| Compound | Space group | System | Functional | Result | measured |
|---|---|---|---|---|---|
| Cs2CuHg2O4 | P2/m | - | r2SCAN+rVV10 | decomposition energy (negative if stable) 28 meV/atom | - |
| BeCl2 | I213 | - | r2SCAN0 | formation energy -1.66 eV atom⁻¹ | BeCl2 (phase not stated): formation enthalpy -490.4 kJ/mol, or -1.694 eV/atom (298.15 K) |
| SrNi5 | P6/mmm | double counting: fixed, kelvin: 600 | PBEsol+DMFT at 600 K with a fixed double counting, paramagnetic | band gap of the paramagnetic state from DMFT 0.0 eV; correlation-induced mass enhancement calculated with DMFT 2.0; linear specific-heat coefficient γ (DMFT, per f.u.) 46.8 mJ/(mol K²); DMFT long-time local moment along one axis in the paramagnetic state, maximum over sites 0.3 Bohr magnetons; maximum DMFT instantaneous local moment √⟨m_z²⟩ 1.01 Bohr magnetons | - |
| HfTiN2Cl2 | P2/c | - | HSE06 | computed smallest direct band-gap energy Eg,dir 2.24 eV | - |
| MgPdF6 | P-1 | - | r2SCAN+rVV10 | D_calc 4.15 g/cm3; E_coh 3.79 eV atom⁻¹ | MgPdF6 (LiSbF6 type, R-3): density 4.21 g/cm³ (X-ray) |
| CuTe2I | P21/c | - | r2SCAN+D3 | formation energy -0.13 eV atom⁻¹ | - |
| Hg2AuS2F | C2 | - | r2SCAN with spin-orbit coupling | r²SCAN spin-splitting energy ΔE at the VBM 31 meV; αR (VBM, r2SCAN) 0.14 eV Å; uniaxial share of the spin texture around the valence band maximum, calculated with r2SCAN 63 %; overall uniaxial spin fraction at the valence band maximum in r²SCAN 63 %; conduction-band-edge spin splitting calculated with r²SCAN 12 meV | - |
| LaCl | R-3m | - | r2SCAN+rVV10 | average volume per atom 33.0 Å3/atom | - |
| Li2YCuAs2 | P3m1 | - | r²SCAN | average volume per atom 16.7 Å3/atom | - |
| NaMn2O4 | Pmmn | - | r2SCAN+U | net spin moment 0.00 μ_B/atom | - |
| Li2ThSe3 | R3 | - | rev-vdW-DF2 | formation energy -1.49 eV atom⁻¹ | - |
| RbCo2TeO6 | P312 | - | r2SCAN+rVV10 | average volume per atom 15.0 Å3/atom | - |
| As2O3 | P4122 | - | r2SCAN+D4 | D_calc 4.74 g/cm3; decomposition energy (negative if stable) 172 meV/atom | As2O3 (arsenolite (cubic), Fd-3m): density 3.865 g/cm³ (298 K) |
| Ba6Mg7H26 | Immm | - | diffusion Monte Carlo on cohesion (with LDA's fixed nodes) | atomisation energy per atom calculated with diffusion QMC 2.66 eV atom⁻¹ | - |
| LuInS3 | P63mc | - | r2SCAN+rVV10 | D_calc 5.21 g/cm3; decomposition energy (negative if stable) 46 meV/atom; E_coh 4.80 eV atom⁻¹ | - |
| cubic antiperovskite Na3OCl | - | - | r²SCAN | D_calc 2.24 g/cm3; decomposition energy (negative if stable) 7 meV/atom; E_coh 3.12 eV atom⁻¹ | - |
| CoFe2O4 | R3m | - | r2SCAN+U | average volume per atom 10.7 Å3/atom | - |
| TiTa4W3 | Im-3m | no spin | r²SCAN | formation energy -0.05 eV atom⁻¹ | - |
| In3AlN4 | Pmn21 | - | r²SCAN | D_calc 6.30 g/cm3; decomposition energy (negative if stable) 16 meV/atom; E_coh 4.21 eV atom⁻¹ | - |
| Rb2AuAlAs2 | P42/m | - | HSE06 | computed Eg 1.99 eV | - |
| LiBO2 | P212121 | - | r²SCAN | average volume per atom 7.2 Å3/atom | LiBO2 (P21/c): volume 9.26 Å³/atom (diffraction) |
| CoV2O6 | C2/m | - | PBE | formation energy -1.98 eV atom⁻¹ | - |
| BiGeTe3 | R-3 | - | LDA | formation energy -0.12 eV atom⁻¹ | - |
| La2LuCoO6 | P21/c | - | r²SCAN | net spin moment 0.00 μ_B/atom | - |
| LaMoO3 | R-3c | - | r2SCAN+U | computed smallest direct band-gap energy Eg,dir 3.05 eV | - |
| MnReBr6 | P-31m | - | r2SCAN+U+rVV10 | D_calc 5.11 g/cm3 | - |
| Cr3Ir4O14 | P42/mnm | - | r2SCAN+U | shear modulus 113 GPa; Young's modulus E 295 GPa | - |
| Mo3TeS3 | R-3 | - | r2SCAN+rVV10 | formation energy -0.68 eV atom⁻¹ | - |
| K3Na2Mn3F12 | Pmm2 | - | r2SCAN+U | formation energy -2.98 eV atom⁻¹ | - |
| K2BaVAs2 | C2/m | - | r²SCAN | maximum local magnetic moment 2.30 Bohr magnetons; Js 0.18 T; magnitude of the spin polarization at the Fermi level 98 %; FM stabilisation energy against the most favourable competing order 11 meV per magnetic atom | - |
| Bi2CdSe4 | R-3m | - | HSE06 | computed Eg 0.97 eV | - |
| ZnMnSe2 | P-4m2 | - | PBEsol | D_calc 5.09 g/cm3 | Zn0.5Mn0.5Se (alloy, wurtzite, P63mc): density 4.7869 g/cm³ (X-ray density, X-ray diffraction) |